First-principles data

Formula; Symmetry; Case; measured; Method; Remark; Result
trigonal ordered Cd0.5Zn0.5Se0.5Te0.5; P3m1, #156; -; -; PBE0; -; calculated band-gap energy 1.50 eV
rhombohedral ordered Cd0.5Zn0.5S0.5Se0.5; R3m, #160; P_S defect, 25% P doping; -; DFT-PBE; -; "unit cell dimension a 4.076 Å; lattice parameter c 20.52 Å; average distance from the dopant site to its 4 nearest neighbors 2.400 Å; ΔV/V (per-atom volumes) -0.529 %"
monoclinic Ta6Mo intermetallic; C2/m, #12; (001) slab, film thickness 7.2 Å; -; DFT-r2SCAN; -; work function Φ 3.76 eV
trigonal tantalum nitride Ta2N; P-3m1, #164; (10-10) slab, film thickness 5.4 Å; -; DFT-PBE; -; "mean NN distance 2.099 Å; film thickness measured between the outermost atomic centers 3.944 Å; shortest nearest-neighbor distance 2.063 Å"
2H-AlP; -; (10-10) slab, film thickness 10.1 Å; -; PET-MAD-S 1.6 (machine-learned potential); -; E_surf 0.89 J m-2
aluminum nitride AlN; -; (0001) film, ~15 Å thick, outermost Al replaced by In; -; DFT (LDA); -; conduction band minimum below the vacuum level 2.58 eV
In2Al4P3As3; Cm; neutral P-on-Al antisite (site 3 of 4), 36-atom cell, from the pure elements; -; DFT-PBEsol; -; defect formation energy 2.65 eV
cubic lanthanum boride LaB6; Pm-3m, #221; -; a = 4.157 Å (cubic hexaboride, 300 K, powder XRD); DFT-PBEsol; -; unit cell dimension a 4.129 Å
monoclinic Tl3AsSe2S; Cm, #8; (010) slab, film thickness 9.6 Å; -; WC; doubtful: it includes the strain energy of another functional's geometry; E_surf 0.30 J m-2
hexagonal MoP; -; (11-20) slab, film thickness 6.4 Å; -; DFT-PBEsol; -; E_surf 2.67 J m-2
monoclinic In3AlGa2S3Se3; Cm, #8; -; -; PBE0@PBE; -; calculated band-gap energy 2.25 eV
tungsten niobium telluride WNbTe4; -; v_Nb^0 defect in a sheet, 36-atom cell, μ_i = μ_i(pure element); -; DFT-r2SCAN; -; defect formation energy 3.17 eV